CsClF<sub>6</sub> (R-3m, No. 166) / PET-MAD-S 1.6+D3(BJ) (machine-learned potential) (remark: without LO-TO splitting) / ω<sub>max</sub>(Γ): 610 1/cm
scandium aluminum nitride (Sc<sub>5</sub>Al<sub>3</sub>N<sub>8</sub>) (Pmmm, No. 47) / GGA-PBEsol (remark: without LO-TO splitting) / ω<sub>max</sub>(Γ): 741 1/cm
TeAsI (P3m1, No. 156) / r2SCAN+D3(BJ) (remark: without LO-TO splitting) / ω<sub>max</sub>(Γ): 218 1/cm
intermetallic Zr<sub>2</sub>RuZn (P4/mmm, No. 123) / GGA-PBEsol (remark: without LO-TO splitting) / ω<sub>max</sub>(Γ): 225 1/cm
Al<sub>2</sub>AsSb (P3m1, No. 156) / GGA-PBEsol (remark: without LO-TO splitting) / ω<sub>max</sub>(Γ): 354 1/cm
magnesium silicide (Mg<sub>2</sub>Si) (Fm-3m, No. 225), (001) plane strained biaxially by +2% / GGA-PBEsol (remark: without LO-TO splitting) / ω<sub>max</sub>(Γ): 266 1/cm [expt.: unstrained Mg2Si (Fm-3m): highest zone-centre phonon = 266.9 cm⁻¹ (300 K, infrared-active TO mode)]
tin telluride (SnTe) (P6<sub>3</sub>mc, No. 186) / DFT-LDA (remark: without LO-TO splitting) / ω<sub>max</sub>(Γ): 173 1/cm
lithium aluminum sulfide (LiAlS<sub>2</sub>) (I-42d, No. 122) / PET-OMat-S (machine-learned potential) (remark: without LO-TO splitting) / ω<sub>max</sub>(Γ): 426 1/cm
ZnS (P3m1), -1.5% biaxial strain in the (10-10) plane / PET-OMAD-S+D3(BJ) (machine-learned potential) (remark: without LO-TO splitting) / ω<sub>max</sub>(Γ): 363 1/cm [expt.: unstrained ZnS (F-43m): highest zone-centre phonon = 278 cm⁻¹ (at 16 K, by Raman scattering)]
HfZr2SiC4 (P3m1), +1.5% biaxial strain in the (11-20) plane / r²SCAN (remark: without LO-TO splitting) / ω<sub>max</sub>(Γ): 746 1/cm
yttrium nickel copper carbide (Y<sub>2</sub>NiCuC) (P4/mmm, No. 123) / MACE-MPA-0 (machine-learned potential) (remark: without LO-TO splitting) / ω<sub>max</sub>(Γ): 802 1/cm
GdSF (P4/nmm) / GGA-PBEsol (remark: without LO-TO splitting) / ω<sub>max</sub>(Γ): 351 1/cm
intermetallic Ti<sub>2</sub>Ir<sub>3</sub>Al (P4/mmm, No. 123) / GGA-PBEsol (remark: without LO-TO splitting) / ω<sub>max</sub>(Γ): 368 1/cm
KGaO2 (P-3m1) / PET-MAD-S 1.6 (machine-learned potential) (remark: without LO-TO splitting) / ω<sub>max</sub>(Γ): 563 1/cm
tin silicide (Sn<sub>3</sub>Si<sub>7</sub>) (R3m, No. 160) / MACE-MPA-0 (machine-learned potential) (remark: without LO-TO splitting) / ω<sub>max</sub>(Γ): 413 1/cm
Sn4GeTe5 (I4), +3.38% shear strain between [100] and [001] / GGA-PBEsol (remark: doubtful: the cells may differ in a second way, such as a distortion that only some of them made, so their differences needn't come from the stated change; without LO-TO splitting) / ω<sub>max</sub>(Γ): 120 1/cm